| crystal | space group | system | theory | remark | result | lab value |
|---|---|---|---|---|---|---|
| monoclinic InNbO₄ | - | W substituting for Nb, 1 out of 4 | MS2 | - | calculated largest energy gap near the Fermi level 3.144 eV; calculated gap between the highest occupied and lowest unoccupied levels 0.000 eV | - |
| trigonal ScInAlN₃ | P3m1, No. 156 | neutral In-site vacancy, simulation box of 24 atoms | DFT (r2SCAN) | - | calculated largest energy gap near the Fermi level 2.273 eV; calculated gap between the highest occupied and lowest unoccupied levels 0.000 eV | - |
| zincblende SnC | - | - | hybrid DFT (HSE06) | - | calculated largest energy gap near the Fermi level 1.666 eV; calculated gap between the highest occupied and lowest unoccupied levels 1.666 eV | - |
| ZnS | P3m1 | Se substituting for S, 1 in 18 | DFT-PBE | - | calculated largest energy gap near the Fermi level 2.006 eV; calculated gap between the highest occupied and lowest unoccupied levels 2.006 eV | undoped ZnS (β (cubic)): band gap = 3.6 eV (direct) |
| GeSi11 | Cm | neutral Ge-on-Si antisite (site 7 of 11), 36-atom cell | HSE06@PBE | - | calculated largest energy gap near the Fermi level 1.160 eV; calculated gap between the highest occupied and lowest unoccupied levels 1.160 eV | - |
| Al5As4Sb | I-4m2 | neutral As vacancy (site 2 of 2), 30-atom cell | DFT-PBE | - | calculated largest energy gap near the Fermi level 0.391 eV; calculated gap between the highest occupied and lowest unoccupied levels 0.000 eV | - |
| rhombohedral ScInO₃ | R3̄, No. 148 | - | HSEsol | - | calculated largest energy gap near the Fermi level 4.732 eV; calculated gap between the highest occupied and lowest unoccupied levels 4.732 eV | - |
| tetragonal NaH | I4/mmm, No. 139 | neutral O at an interstitial site, +1% biaxial strain in the (001) plane, 32-atom supercell | HSE06@PBE | - | calculated largest energy gap near the Fermi level 4.735 eV; calculated gap between the highest occupied and lowest unoccupied levels 4.735 eV | - |
| orthorhombic Pb₂ZrTiO₆ | Pmm2, No. 25 | P substituting for O (next to 2 Zr), x_P = 16.7% | DFT-PBE | - | calculated largest energy gap near the Fermi level 1.381 eV; calculated gap between the highest occupied and lowest unoccupied levels 0.000 eV | - |
| monoclinic Ga₂PAs | Cm, No. 8 | - | PBEsol+D3(BJ) | - | calculated largest energy gap near the Fermi level 0.803 eV; calculated gap between the highest occupied and lowest unoccupied levels 0.803 eV | Ga2PAs (alloy, F-43m): band gap = 2.0 eV (300 K) |
| In2AlAs3 | Cm | - | PBE0@PBE | - | calculated largest energy gap near the Fermi level 1.533 eV; calculated gap between the highest occupied and lowest unoccupied levels 1.533 eV | - |
| tetragonal Ac₂O₂BrCl | P4mm, No. 99 | S substituting for Cl, 1 out of 4 | r²SCANh+D4 | - | calculated largest energy gap near the Fermi level 3.418 eV; calculated gap between the highest occupied and lowest unoccupied levels 1.558 eV; net μ_spin per cell 1 Bohr magnetons; maximum atom-resolved spin moment 0.728 Bohr magnetons | - |
| tetragonal GeSi₂N₄ | I4̄2d, No. 122 | C substituting for N, 1 out of 16 | HSE06@PBE | doubtful | calculated largest energy gap near the Fermi level 2.260 eV | - |
| β-Ga₂Se₃ | - | - | PBE0@PBE | - | calculated largest energy gap near the Fermi level 2.852 eV; calculated gap between the highest occupied and lowest unoccupied levels 2.852 eV | band gap = 1.98 eV (β, 300 K, indirect, optical absorption) |
| rhombohedral K₂CdSe₂O₆ | R3̄m, No. 166 | Sr substituting for K, x_Sr = 12.5% | HSE06@PBE | - | calculated largest energy gap near the Fermi level 2.954 eV; calculated gap between the highest occupied and lowest unoccupied levels 1.277 eV; net μ_spin per cell 1 Bohr magnetons; maximum atom-resolved spin moment 0.215 Bohr magnetons | undoped K2CdSe2O6 (R-3m): band gap = 4.77 eV (powder, UV-vis diffuse reflectance) |
| ZrSn2S5Se | P3m1 | - | PW91 | - | calculated largest energy gap near the Fermi level 0.562 eV; calculated gap between the highest occupied and lowest unoccupied levels 0.562 eV | - |
| trigonal Al₂PAs | P3m1, No. 156 | Ga substituting for Al (site 3 of 6), 1 out of 24 | HSE06@PBE | - | calculated largest energy gap near the Fermi level 2.165 eV; calculated gap between the highest occupied and lowest unoccupied levels 2.165 eV | - |
| rhombohedral PbCdSSe | R3m, No. 160 | neutral S antisite on the Se site, simulation box of 28 atoms | DFT (LDA) | - | calculated largest energy gap near the Fermi level 0.536 eV; calculated gap between the highest occupied and lowest unoccupied levels 0.536 eV | - |
| GeSiS2Se2 | P1 | - | vdW-DF-cx | - | calculated largest energy gap near the Fermi level 1.707 eV; calculated gap between the highest occupied and lowest unoccupied levels 1.707 eV | - |
| kieserite-type MgH₂SeO₅ | - | Te substituting for Se, 1 out of 4 | HSE06@PBE | - | calculated largest energy gap near the Fermi level 4.806 eV; calculated gap between the highest occupied and lowest unoccupied levels 4.806 eV | - |
| orthorhombic HfGeO₄ | Cmmm, No. 65 | neutral O-site vacancy (next to 1 Ge and 2 Hf), simulation box of 24 atoms | HSE06@PBE | - | calculated largest energy gap near the Fermi level 2.962 eV; calculated gap between the highest occupied and lowest unoccupied levels 2.962 eV | - |
| HfSnS2Se2 | P3m1 | - | PBE+D3(BJ) | - | calculated largest energy gap near the Fermi level 0.536 eV; calculated gap between the highest occupied and lowest unoccupied levels 0.536 eV | - |
| Ge2Si3 | C2/m | Sb substituting for Ge (next to 3 Ge and 1 Si), 1 in 12 | BLYP | - | calculated largest energy gap near the Fermi level 0.461 eV; calculated gap between the highest occupied and lowest unoccupied levels 0.000 eV | - |
| monoclinic Ge₃Si₃N₈ | Pm, No. 6 | Al substituting for Ge (site 3 of 3), x_Al = 16.7% | HSE03 | - | calculated largest energy gap near the Fermi level 3.732 eV; calculated gap between the highest occupied and lowest unoccupied levels 0.000 eV; maximum atom-resolved spin moment 0.258 Bohr magnetons | - |